First-principles data

Formula  Symmetry  Case  Functional  Result  measured
tetragonal Hf$_2$BiLiO$_6$  No. 121  -  DFT (PBEsol)  mean electron mass 0.46 m_e  -
rhombohedral ordered In$_{0.5}$Al$_{0.5}$Sb  No. 160  -0.75% biaxial strain in the (0001) plane  DFT (PBE)  hole mass (harmonic mean over directions) 0.086 m_e  -
tetragonal Nb$_2$SrLi$_2$O$_7$  No. 139  +0.5% uniaxial strain along [001]  DFT-LDA  mean electron mass 0.39 m_e  -
orthorhombic W$_3$TaSi$_3$Ge  No. 25  -  DFT (PBEsol)  volume 15.0 Å³/atom  -
monoclinic ZrS$_3$  No. 11  -  PBE+D3(BJ)  volume 20.2 Å³/atom  -
monoclinic GeSi$_2$O$_6$  No. 5  +1.6% uniaxial strain along [001]  PBE0  calculated smallest direct gap 7.391 eV  -
V2W3C2N3  Pm  -  SevenNet-l3i5 (machine-learned potential)  bulk modulus 362 GPa  -
ReWS$_4$  -  freestanding sheet  PET-OMat-S (machine-learned potential)  energy of formation -0.61 eV/atom  -
monoclinic Mn$_3$Hg$_2$O$_8$  No. 12  -  DFT (PBEsol)  mean distance from the Hg site to its 5 nearest neighbours 2.326 Å  -
RuIr2Ni  P3m1  -  MACE-MPA-0 (machine-learned potential)  shear modulus (Hill average) 146.0 GPa; Young's modulus (Hill average) 378.8 GPa; elastic constant C11 581.6 GPa; elastic constant C12 234.8 GPa; elastic constant C13 190.4 GPa; elastic constant C33 445.3 GPa  -
Pb2SeTe  P3m1  -  PBE+rVV10L  calculated band gap 0.97 eV  PbSe0.5Te0.5 (alloy, Fm-3m): band gap 0.3 eV (300 K, optical gap)
GeSi3  P2/m  -  r2SCAN meta-GGA  volume 20.7 Å³/atom  -